DFT results

With RPBE, we obtain for intermetallic MnFe3 [P4/mmm, No. 123] (-1% biaxial strain parallel to (110)) an electronic density of states near the Fermi level (within about 0.2 eV) of 1.087 states/eV per atom, an avg. Fermi velocity vF of 2.705 10⁵ m/s, a spin polarization near the Fermi level of 48.77 %, a largest local spin magnetic moment μ_spin of 2.191 μB, a strain energy per atom of 1.567 meV/atom and an average in-plane stress (tensile positive) of -2.094 GPa.
Calculations on KTaO3 [Pm-3m] (+2.4% biaxial strain in the (111) plane, other dimensions held) with PBE (remark: without LO-TO splitting) yield a highest-frequency Γ mode without LO–TO splitting of 467 cm^-1. Experiment gives unstrained KTaO3 (Pm-3m) a highest zone-centre phonon of 546 cm⁻¹ (single crystal, 300 K, hyper-Raman scattering).